Simulation summary

| Compound | Symmetry | System | Method | Volume [Å³ per atom] | measured |
|---|---|---|---|---|---|
| tin monosulfide (SnS) | Cmc2_1 | biaxially strained by -4.5% in the (001) plane | rev-vdW-DF2 | 23.8 | unstrained SnS (Pnma): volume 24.31 Å³/atom (diffraction) |
| SnSiO4 | I-4 | - | DFT-LDA | 15.9 | - |
| AlLa2 | P4/mmm | - | GGA-PBEsol | 28.9 | - |
| Sn2S3 | C2/m | - | BEEF-vdW | 25.5 | Sn2S3 (Pnma): volume 23.34 Å³/atom (diffraction) |
| BaSr3Pd | I4mm | - | PET-OMat-S (machine-learned potential) | 48.4 | - |
| LiMgBi | P63mc | - | DFT-LDA | 24.3 | - |
| ScNi5 | F-43m | biaxially strained by +1.6% in the (111) plane | HISS | 12.2 | unstrained ScNi5 (P6/mmm): volume 12.34 Å³/atom (diffraction) |
| Pd4PtAg4 | I4/mmm | - | EAM (force field) | 15.6 | - |
| strontium stannate (SrSnO3) | Pm-3m | pressure: 10 GPa | rSCAN | 12.6 | SrSnO3 (Pnma) at ambient pressure: volume 13.07 Å³/atom (diffraction) |
| BaCa2P2 | P-3m1 | uniaxially strained by +3% along [11-20] | SCAN | 31.1 | - |
| TaVC2 | P4/mmm | - | PET-MAD-S 1.6 (machine-learned potential) | 10.2 | - |
| La2Y2Sn2O | I4/mmm | - | DFT-LDA | 25.3 | - |
| ordered LuTe0.5S0.5 | R3m | - | r²SCAN | 23.0 | - |
| Ca2InGaAs2 | P4mm | pressure: 3 GPa | HSE | 24.6 | - |
| YCuOSe | P4/nmm | - | HSE | 16.4 | - |
| MgCN2 | R-3m | +1% uniaxial strain along [0001] | HSE | 10.9 | - |
| InGaZnO4 | R3m | +2% uniaxial strain along [0001] | PET-OMAD-S+D3(BJ) (machine-learned potential) | 11.6 | - |
| BaMgZn2 | Amm2 | - | HSEsol | 26.9 | - |
| alpha-gallium oxide | R-3c | biaxially strained by +1% in the (10-10) plane | r²SCAN | 9.8 | unstrained Ga2O3 (C2/m): volume 10.44 Å³/atom (273 K, diffraction) |
| AlPb3 | Pm-3m | - | GGA-PBEsol | 27.6 | - |
| PbSnSSe | P2/m | biaxially strained by +0.8% in the (010) plane | HSEsol+SOC | 26.0 | - |
| In2Ga2AsP3 | R3m | at 0.5 GPa | r²SCAN | 23.7 | - |
| InGa4P5 | R3m | - | GGA-PBEsol | 21.1 | - |
| BaGa6 | P4/mmm | - | GGA-PBEsol | 21.5 | - |
| Na2PtSe2 | Cmc2_1 | uniaxially strained by +1.2% along [010] | r²SCAN | 22.6 | - |
| Pb3S2Se | I4/mmm | at 4 GPa | r²SCAN | 25.9 | - |
| LaTeSe2O | P4/nmm | - | GGA-PBEsol | 23.1 | - |
| Zr6C2N | P-31m | - | HSE | 16.9 | - |
| HfTaN | Pmn2_1 | - | r²SCAN | 14.2 | - |
| Sr4As2ClBr | P2/m | - | GGA-PBEsol | 31.1 | - |
| hexagonal gallium(III) sulfide | - | biaxially strained by -1% in the (11-20) plane | r²SCAN | 21.7 | unstrained Ga2S3 (Cc): volume 21.34 Å³/atom (294 K, diffraction) |
| molybdenum nickel boride (Mo2NiB2) | Immm | - | r²SCAN | 10.2 | volume 10.23 Å³/atom (diffraction) |